Calculated properties

We ran r²SCAN on the (100) surface plane of MgZr2O2N2 (#216) and found that its E_vac − E_VBM is 4.38 eV.
When CuScSnS3 (#36) is calculated with r2SCAN+rVV10, the shear modulus G is 35 GPa and the Young's modulus is 84 GPa.
We ran PBEsol+DMFT at 600 K with a fixed double counting, paramagnetic on L12 Ni3Pt (double counting: fixed, bands: pbesol, kelvin: 600) and found that its Eg (DMFT, paramagnetic) is 0.0 eV, its mass renormalisation factor within DMFT is 1.78, its γ_DMFT per f.u. is 36.5 mJ/(mol K²), its maximum persistent local moment μ_loc (one Cartesian component, paramagnetic DMFT) is 0.30 Bohr magnetons and its largest instantaneous local magnetic moment along one axis from DMFT is 1.06 Bohr magnetons.
When CaGeO3 wollastonite is calculated with r²SCAN, the V/N is 14.5 Å3/atom. Measurements on it find a volume of 14.31 Å³/atom (diffraction).
We ran HSEsol on Na4Li8Sn3Te2S10 (#5) and found that its V/N is 22.8 Å3/atom.
We ran r2SCANh on MgBeH4 (Cmcm) and found that its V/N is 8.9 Å3/atom.
We ran r2SCAN+rVV10 on V2OS3 (#11) and found that its formation energy per atom is -1.38 eV per atom.
When Ca3SiSe5 (#62) is calculated with r²SCAN, the formation energy per atom is -1.59 eV per atom.
When Ag3GaI4 (#186) is calculated with r2SCAN+rVV10, the crystal density is 5.09 g/cm³, the energy relative to competing phases is 162 meV atom⁻¹ and the energy of cohesion is 2.49 eV per atom.
We ran r2SCAN+U on MgFeInO4 (#160) and found that its energy lowering from the most stable collinear to a spiral spin structure is 12.6 meV per magnetic atom, its spin rotation per unit length along the spiral propagation direction is 358 ° per nm, its pitch length of the magnetic spiral is 10 angstrom and its deviation from collinearity of the nearest mutually rotated spins in the spin spiral is 60 °.
We ran r²SCAN on Zr2VSi (#129) and found that its V/N is 18.4 Å3/atom.
We ran r2SCANh on TiP2Se6 (Fdd2) and found that its V/N is 29.8 Å3/atom.